First-principles data

| Compound | Symmetry | Case | Functional | Magnetization M [μB per atom] | measured |
|---|---|---|---|---|---|
| AlCoRhNi | Pmmm, no. 47 | - | AM05+SOC | 0.50 | - |
| Heusler MnFe$_{2}$Si | - | under uniaxial strain of +1.5% in the [001] direction, other dimensions fixed | DFT-r2SCAN | 1.30 | unstrained MnFe2Si (Fm-3m): saturation moment per atom 0.4625 μB (2 K, spontaneous magnetization) |
| Ti$_{2}$CuAl$_{3}$ | R$\bar{3}$m, no. 166 | - | r2SCAN+D3(BJ)-ATM | 0.30 | - |
| MgMoNi2C | P4/mmm | - | DFT-r2SCAN | 0.33 | - |